First-principles data

Mg2Cd2TeS3 (Cm, #8) by r²SCAN → ΔH_f -1.07 eV per atom
Ag3Al5 (P4mm, #99), neutral Ag vacancy defect (site 3 of 3), 32-atom simulation cell, Al-rich chemical potentials by HSE06 (remark: doubtful: it includes the strain energy of another functional's geometry) → formation energy 0.55 eV
NaCa3Ta4N8 (R-3m, #166) by PET-MAD-S 1.6 (machine-learned potential) → elastic stiffness coefficient c44 118.2 GPa, maximum zone-centre vibrational frequency of the computational cell 663.0 cm-1, mixing energy relative to CaTaN2 and NaTaN2 in the R-3m structure -8.492 meV/atom, Poisson's ratio (Hill) 0.224, polycrystalline longitudinal sound velocity 6.646 km s⁻¹, transverse acoustic velocity v_T in polycrystalline form 3.962 km s⁻¹
BaSrCa2Zn2N4 (Amm2) by r²SCAN → calculated band gap E_g 0.86 eV
alpha-BeO by PBEsol → mean atomic volume 6.9 Å3/atom; vs experiment: volume = 6.90 Å³/atom (diffraction)
Ca2MnBr6 (C2/m) by optPBE-vdW (remark: doubtful) → reciprocal of the direction-averaged inverse hole effective mass 1.895 m_e
TiAg2 (P6/mmm), (10-11) surface, 8.9 Å film by r²SCAN → E_vac − E_F 4.38 eV
(100) Sc2Te surface (C2/m, #12), 7.5 Å thick by HSE06 (remark: doubtful: it includes the strain energy of another functional's geometry) → γ_surf 0.61 J/m^2
(010) La5CoAu2 surface (Pbam, #55), 6.2 Å thick by r²SCAN → E_vac − E_F 3.00 eV
Zr2BiO2 (I4/mmm) by SevenNet-l3i5 (machine-learned potential) → Hill-averaged shear modulus G_H 37.78 GPa, VRH Young's modulus 96.92 GPa, elastic stiffness coefficient c11 152.7 GPa, elastic stiffness coefficient c12 85.89 GPa, elastic stiffness coefficient c13 36.43 GPa, elastic stiffness coefficient c33 91.13 GPa
NiPt (C2/m, #12), neutral Ni vacancy defect (next to 4 Ni and 8 Pt), 32-atom simulation cell, Ni-rich chemical potentials by BEEF-vdW (remark: doubtful: it includes the strain energy of another functional's geometry) → formation energy 1.13 eV
Mg5Sc3 (Cmmm, #65), Sc-site Mn (14-fold site), substitution level 1/12 by r2SCAN+rVV10 → DOS within ~0.4 eV of E_F 0.755 states/eV per atom, degree of spin polarisation around E_F -2.30 %, largest atomic spin magnetic moment 4.383 μB